Simulation summary

[DFT-PBE] 3R-molybdenum(IV) selenide, As atom occupying a Se lattice site (As_Se) (site 1 of 2), (0001)-oriented, in-plane biaxial strain of -0.75%, 1 of 24 sites doped: calculated widest band gap in the vicinity of the Fermi level = 0.628 eV, calculated HOMO-LUMO gap = 0.000 eV; vs measured: MoSe2 (R3m): optical gap 1.54 eV (nanostructure, 1 layer, photoluminescence)
[DFT-PBE] Ni2InSb (100) surface (Pmn21), d_slab = 5.7 Å: calculated bandgap energy = 0.00 eV
[r²SCAN+D4] BiInSe3 (R3m), sheet, 2 layers (remark: doubtful): conduction band minimum below the vacuum level = 4.46 eV
[DFT-PBEsol] Mg2Pb3SnS6 (P3m1), neutral interstitial S (S_i), 36 atoms per supercell, pure elements as reference: ΔEf = 1.12 eV
[DFT-PBEsol] TaW2MoN4 (P3m1): a = 2.968 angstrom, c = 12.49 angstrom
[DFT-PBEsol] Pd4Te3SeS4 (P1): average volume per atom = 22.2 Å³/atom
[DFT (r2SCAN)] CrAu4 (110) surface (I4/m), d_slab = 9.3 Å: electron work function = 5.06 eV
[RPBE] beta-iron monoboride (010) surface (Pnma), d_slab = 8.8 Å: magnetic moment per atom = 0.68 μB per atom
[DFT (LDA)] ferrous selenide (FeSe) (P4/nmm), two-dimensional crystal, 2 ML (remark: doubtful): energy of cleavage = 0.39 J/m²
[DFT (LDA)] Ba4Ta2O9 (P63/m), neutral Ba vacancy (site 1 of 3), 30-atom cell: cell spin magnetic moment = 2 μB, maximum site-projected spin moment = 0.280 μB
[DFT (LDA)] Ti3MoN2 (010) surface (Imm2), d_slab = 8.3 Å: electron work function = 3.83 eV
[revPBE+D3(BJ)] güggenite (MgCu2O3), (010) surface, d_slab = 9.5 Å: density of states within about 0.2 eV of the Fermi energy = 0.390 states/eV per atom, DOS spin polarization near EF = -11.91 %, maximum site-projected spin moment = 0.388 μB
[DFT-PBE] SrCaSn2O6 (Fm-3m): formation enthalpy = -2.12 eV/atom
[MACE-MPA-0 (machine-learned potential)] Si3GeSn2 (Imm2): average volume per atom = 25.4 Å³/atom
[DFT-PBE] ordered Zn0.5Cd0.5O (P4/mmm) (remark: doubtful): density of states within about 0.2 eV of the Fermi energy = 0.043 states/eV per atom
[TPSS] ordered SnS1.5Se0.5 (Imm2), As atom occupying a Se lattice site (As_Se), substituted fraction x = 1/4: calculated HOMO-LUMO gap = 0.000 eV
[PET-OMat-S (machine-learned potential)] CaCdF4 (P4/mmm) (remark: doubtful: the cell and its end members may not have kept one structure): excess enthalpy over a mechanical mixture of Fm-3m CaF2 and Fm-3m CdF2 = 0.222 meV/atom
[r²SCAN+D3(BJ)] ordered In0.5Ga0.5As (11-20) surface (P3m1), d_slab = 6.3 Å: calculated smallest valence-to-conduction band gap at the same k-point = 1.537 eV; vs measured: In0.5Ga0.5As (alloy, F-43m): band gap 0.72 eV (polycrystal, 300 K, direct, n = 5e16 to 2.5e18 cm-3, photoconductivity)
[EAM (force field)] FeCoPd2 (Pmmm): average volume per atom = 13.2 Å³/atom
[DFT-PBEsol] GeSiN2O (Cc): formation enthalpy = -1.14 eV/atom
[DFT-PBEsol] CaSi2, (11-20) film, about 12 Å thick, with La for the outermost Ca: average nearest-neighbor distance = 2.595 angstrom, distance between the outermost atomic planes = 10.08 angstrom, nearest-neighbour separation between a substitutional atom and the host film = 3.112 angstrom
[SevenNet-0 (machine-learned potential)] NiSe (R3m), (11-20) surface, 4.9 Å film: surface energy σ = 0.34 J/m²
[DFT-PBE] WTiO4 (100) surface (I-4m2), d_slab = 5.9 Å: electron work function = 4.38 eV
[HSE06@PBE] K4Na4Si3GeAs8 (C2): calculated bandgap energy = 1.46 eV
[DFT-PBE] Na3LiC2O6 (Cm): calculated density = 2.241 g/cm^3, average nearest-neighbor distance = 1.624 angstrom, a = 9.387 angstrom, unit-cell parameter b = 5.141 angstrom, c = 6.100 angstrom, conventional-cell β = 99.42 deg
[DFT-PBEsol] ordered InP0.25Sb0.75 (Amm2): calculated density = 5.515 g/cm^3, average nearest-neighbor distance = 2.691 angstrom, a = 4.494 angstrom, unit-cell parameter b = 9.003 angstrom, c = 12.73 angstrom, In–neighbour distance averaged over the 4 closest atoms = 2.758 angstrom
[r²SCAN+D3(BJ)] α-beryllium dibromide, neutral Br-site vacancy (V_Br), beryllium-rich, 30 atoms/cell: ΔEf = 2.04 eV
[PET-OMAD-S+D3(BJ) (machine-learned potential)] zinc-blende cadmium(II) telluride (F-43m): average volume per atom = 33.0 Å³/atom; vs measured: volume 34.01 Å³/atom (diffraction)
[HSE06@PBE] bismuth(III) telluride (Bi2Te3) (R-3m), two-dimensional crystal, 2 ML: calculated bandgap energy = 0.84 eV; vs measured: Bi2Te3 (R-3m): band gap 0.1 eV (film, 2 layers, Scanning tunnelling spectroscopy)
[MACE-MPA-0 (machine-learned potential)] InGaPSb (Pm): average volume per atom = 28.0 Å³/atom
[DFT-PBEsol] BiSbSe2Te (R3m), two-dimensional crystal, 2 ML (remark: doubtful): ionization potential = 5.30 eV
[hybrid DFT (HSE06)] CaGa2As2 (11-20) surface (R-3m), d_slab = 8.1 Å: conduction band minimum below the vacuum level = 3.19 eV